Simulation summary

## LaYAl₂O₆ (R32), ε_biax = -1% in the (0001) plane
DFT-PBE results
m_h* (harmonic average over directions): 1.661 mₑ
strain energy: 3.251 meV per atom
average in-plane stress (tensile positive): -4.583 GPa

## cubic dirubidium sulfide, ε_biax = -1% in the (001) plane
DFT-PBE results
ε_s: 6

## K₂NbBiO₆ (R3)
DFT-PBEsol results
crystallographic density D_x: 4.890 g/cm3
average nearest-neighbour interatomic distance: 2.137 Å
unit-cell parameter a: 5.615 Å
cell parameter along the c axis: 17.76 Å
⟨d⟩ from the K site to its 6 NNs: 2.730 Å

## Mn3Co3Sn2 (Amm2), -2% biaxial strain in the (001) plane
CHGNet 0.3.0 (machine-learned potential) results
mean atomic volume: 14 A^3/atom

## Ni₈GeSi₇ (Pm), +3% strain applied along the [100] axis
DFT-PBE results
longest Si bond length in the first coordination shell: 2.717 Å
average transverse strain: -1.253 %

## Ag₁₁CuSn₄ (Pm), ε_biax = -2% in the (001) plane
SevenNet-0 (machine-learned potential) results
mean atomic volume: 19 A^3/atom

## Mg₃Al₂O₆ (R3m)
DFT-PBEsol results
computed direct band gap: 3.639 eV

## Cd₂ZnTe₃ (Cm), Cm ordered phase
HSEsol results
remark: doubtful: it includes the strain energy of another functional's geometry
total energy with respect to the Imm2-ordered phase: 4.127 meV per atom

## VPtSi (F4̄3m)
DFT-PBE results
density of states N(E) averaged over approximately E_F ± 0.2 eV: 0.818 states/eV per atom
average electron speed at the Fermi level: 1.597 10⁵ m/s
spin polarization near E_F: 99.05 %
maximum site-projected spin moment: 1.007 μ_B

## YRu3Si2 (P6/mmm), -0.5% biaxial strain in the (11-20) plane
DFT (LDA) results
density of states N(E) averaged over approximately E_F ± 0.2 eV: 0.897 states/eV per atom
strain energy: 0.686 meV per atom
average in-plane stress (tensile positive): -1.663 GPa

## Al₂Co (P4/mmm)
optB86b-vdW results
computed energy band gap: 0.0 eV

## columbium, at a pressure of 15 GPa
DFT-PBEsol results
mean atomic volume: 16 A^3/atom
lab value: Nb (Im-3m) at ambient pressure: volume = 18.07 Å³/atom (diffraction)

## MgCrSi (C2)
DFT-PBEsol results
average first-shell bond length around the Mg site: 2.946 Å

## ZrTi₃O₈ (C222), +1.5% strain applied along the [001] axis
GFN1-xTB (tight binding) results
computed direct band gap: 1.712 eV

## aluminum monophosphide (Pa3̄)
DFT-PBEsol results
mean atomic volume: 19 A^3/atom

## gallium mononitride
PBE0@PBE results
computed direct band gap: 3.571 eV
lab value: band gap = 3.45 eV (298 K, direct)

## NbMo₃N₄ (C2/m)
PET-MAD-S 1.6 (machine-learned potential) results
lowest zone-centre optic mode frequency (negative when imaginary): -179.0 cm⁻¹

## ZrTa₅C₆ (P2/m), ε_biax = -2% in the (001) plane
DFT-PBEsol results
unit-cell parameter a: 5.370 Å
length of lattice vector b: 3.103 Å
cell parameter along the c axis: 7.867 Å
crystallographic density D_x: 13.53 g/cm3
average nearest-neighbour interatomic distance: 2.206 Å
distance from tantalum to the closest atom in its first coordination shell: 2.191 Å

## cubic lanthanum iron oxide, at a pressure of 5 GPa
DFT-r2SCAN results
remark: doubtful
mean atomic volume: 11 A^3/atom
lab value: LaFeO3 (Pnma) at ambient pressure: volume = 12.14 Å³/atom (275 K, diffraction)

## scandium orthotantalate (P4̄m2)
DFT-PBEsol results
remark: doubtful
electron effective mass m*: 0.64 mₑ

## Mg₃PAs (Cmme), -2.4% strain applied along the [001] axis
DFT-PBEsol results
unit-cell parameter a: 8.512 Å
length of lattice vector b: 8.761 Å
cell parameter along the c axis: 5.924 Å
crystallographic density D_x: 2.689 g/cm3
average nearest-neighbour interatomic distance: 2.595 Å
distance from magnesium to the closest atom in its first coordination shell: 2.575 Å

## WMo₃S₈ (Imm2), ε_biax = -1.2% in the (010) plane
PBE+D3(BJ) results
m_h* (harmonic average over directions): 0.753 mₑ
strain energy: 4.668 meV per atom
average in-plane stress (tensile positive): -3.534 GPa

## WMoN₂ (P3̄m1)
DFT-PBE results
remark: doubtful: it includes the strain energy of another functional's geometry
energy measured from that of the P6̄m2 ordering with an unlike-pair fraction of 12%: -3.014 meV per atom

## zinc-blende ZnS, ε_biax = -1.5% in the (001) plane
PBE+D3(BJ) results
computed energy band gap: 2.2 eV
lab value: unstrained ZnS (F-43m): band gap = 3.7 eV (295 K, optical transmission)